Bi8Te3 (space group R-3m) was studied in rev-vdW-DF2, where its volume equals 35.3 Å³/atom.
HfZrTaS6 (space group P3m1) was studied in r²SCAN+D3(BJ), where its volume equals 21.3 Å³/atom.
Experiment gives SeO2 (P42/mbc) at ambient pressure a volume of 14.65 Å³/atom (173 K, diffraction). tetragonal SeO2 (space group P42/mbc) (under 4.5 GPa) was studied in rev-vdW-DF2, where its volume equals 13.1 Å³/atom.
Within HSE, rhombohedral Ag8In3Sn (space group R3m) is found to have a volume of 20.5 Å³/atom.
Experiment gives unstrained CrB2 (P6/mmm) a volume of 7.82 Å³/atom (diffraction). Within vdW-DF2, AlB2-type CrB2 (+1% (0001) biaxial strain) (remark: doubtful) is found to have a volume of 8.1 Å³/atom.
Measurements on TiFe2Sn (Fm-3m) find a volume of 14.01 Å³/atom (diffraction). Within MACE-MPA-0 (machine-learned potential), tetragonal TiFe2Sn (space group P4/mmm) is found to have a volume of 14.1 Å³/atom.
Within r²SCAN, hexagonal V2PtPdGa2 (space group P-6m2) (remark: not the ground state; doubtful) is found to have a volume of 14.3 Å³/atom.
In the lab, unstrained LiCrO2 (R-3m) shows a volume of 8.76 Å³/atom (diffraction). Within MACE-MPA-0 (machine-learned potential), monoclinic LiCrO2 (space group C2/m) (-0.75% (001) biaxial strain) (remark: doubtful) is found to have a volume of 9.2 Å³/atom.
Within MACE-MPA-0 (machine-learned potential), orthorhombic KU2Te6 (space group Immm) is found to have a volume of 34.1 Å³/atom.
Ge5Si2 (space group R3m) (at 3 GPa) was studied in GGA-PBEsol, where its volume equals 21.1 Å³/atom.
Mn2Fe3Pt3 (space group R3m) (at 6 GPa) was studied in r²SCAN, where its volume equals 13.6 Å³/atom.
Within rev-vdW-DF2, monoclinic C2HgN2Te2 (space group C2/m) is found to have a volume of 25.4 Å³/atom.